First-principles data

HSE06+D3(BJ) run on trigonal InGa2As2Sb(11-20) slab in P3m1, slab thickness = 6.4 Å finished: computed band gap = 0.89 eV
GGA-PBEsol run on alpha-LiAlO2 in R-3m, (11-20) surface, 8.5 Å film finished: ionization potential = 5.92 eV
AM05 run on ferroelectric orthorhombic hafnium oxide(100) slab, slab thickness = 7.8 Å finished: computed smallest direct gap = 4.073 eV [experiment: bulk HfO2 (monoclinic, P21/c): smallest direct gap 5.61 eV (powder, 300 K, diffuse reflectance)]
LDA+U run on CdCl2-type cobalt chloride, two-dimensional structure, layer count 1 (remark: doubtful: the run may have ended in a false, metastable or unconverged electronic or spin state) finished: largest spin moment on one atom = 2.514 μB
HSE06 hybrid DFT run on rhombohedral scandium oxide in R-3c finished: computed band gap = 6.06 eV [experiment: Sc2O3 (cubic, Ia-3): band gap 6.0 eV]
r2SCAN+rVV10 run on Cr3Si-type Mo3Al, neutral v_Al center, aluminum-rich, 32 atoms/cell (remark: doubtful: it includes the strain energy of another functional's geometry) finished: formation energy = 4.12 eV
GGA-PBE run on hexagonal InGa2N3 in P6_3mc, neutral v_N center (next to 3 Ga and 1 In), supercell of 36 atoms (remark: doubtful: the moment doesn't fit the electron count, so bands are partly filled on this k-mesh) finished: net spin moment of the cell = 0.875 μB, largest spin moment on one atom = 0.088 μB
GGA-PBE run on alpha-titanium finished: density of states within about 0.4 eV of the Fermi level = 1.256 states/eV per atom
SevenNet-0 (machine-learned potential) run on Pd3PtTe4 in P-3m1 finished: volume = 22.4 Å³ per atom
HSE06 hybrid DFT run on 3C-SiC in F-43m, (110) surface, 15.5 Å film, hydrogen-capped finished: electron affinity = 3.08 eV
PET-OMAD-S (machine-learned potential) run on rock-salt indium nitride(001) slab in Fm-3m, slab thickness = 13.9 Å finished: surface energy = 0.84 J/m²
GGA-PBEsol run on trigonal Ga3Al3P5As in P3m1 finished: lattice constant a = 3.870 Å, lattice constant c = 19.13 Å